Computed values

r2SCAN predicts that LuOs2Si2 in I4/mmm (+1.5% biaxial strain in the (100) plane) has an atomic volume of 17 Å³/atom.
r2SCAN predicts that RuMoCN in #186 has a lattice constant a of 2.890 Å, a c of 11.46 Å, a volumetric mass density of 8.934 g cm⁻³ and an average nearest-neighbour interatomic distance of 2.053 Å.
LDA gives SrPbZr2O6 in Pmm2 (-1.6% biaxial strain in the (010) plane) (remark: doubtful) an average electron effective mass of 1.27 m₀.
PET-OMat-S (machine-learned potential) gives Co3NiSi8 in #65 (+2% strain along [100], no Poisson relaxation) an E(ε) − E(0) of 3.584 meV per atom and a stress along the uniaxial loading direction (positive for tension) of 4.244 GPa.
vdW-DF-C09 predicts that PbCdSSe in R3m (+3% biaxial strain in the (0001) plane) has a harmonic mean of the directional hole effective masses of 0.534 m₀, an E(ε) − E(0) of 13.59 meV per atom and an average in-plane stress (σxx + σyy)/2 (tensile > 0) of 2.859 GPa.
revPBE predicts that NbCoAl2 in #119 has an atomic volume of 15 Å³/atom.
PBEsol predicts that BaCoNiAs2 in I-4m2 has an atomic volume of 19 Å³/atom.
Measurements on unstrained CaSO4 (Cmcm) find a volume of 12.76 Å³/atom (diffraction). PET-OMAD-S (machine-learned potential) predicts that anhydrite (CaSO4) in Cmcm (+0.5% biaxial strain in the (100) plane) has an atomic volume of 13 Å³/atom.
LDA gives FePt2NiSi2 in R-3m a magnetic moment of 0.5 μB/atom.
PBEsol gives Ni2MnGa in #225 (+1.5% strain along [111], no Poisson relaxation) an average nearest-neighbour interatomic distance of 2.478 Å, a shortest Ni–neighbor distance in the first coordination shell of 2.477 Å and a maximum first-shell bond length around nickel of 2.514 Å.
PET-MAD-S 1.6+D3(BJ) (machine-learned potential) gives In3Ga3AlP7 in R3m a compression modulus of 74 GPa.
LDA predicts that Ba2ZrSnO6 in #123 (+2.4% biaxial strain parallel to (001), zero out-of-plane strain) has an average electron effective mass of 0.29 m₀.
r²SCAN+rVV10 gives VCoP2S6 in #5 a magnetic moment of 0.0 μB/atom.
PBE gives GaBAsSb in #160 a calculated bandgap energy of 0.7 eV.
HSE06 predicts that Ru4Ge3C in #146 (remark: doubtful: the step to a band edge, which was taken from another method's bands, may not hold here) has a calculated direct band gap of 0.686 eV.
PBE0@PBE gives Sr2LaRuO6 in #148 (+3% biaxial strain parallel to (11-20), zero out-of-plane strain) a highest spin magnetic moment among all atomic sites of 2.033 μ_B.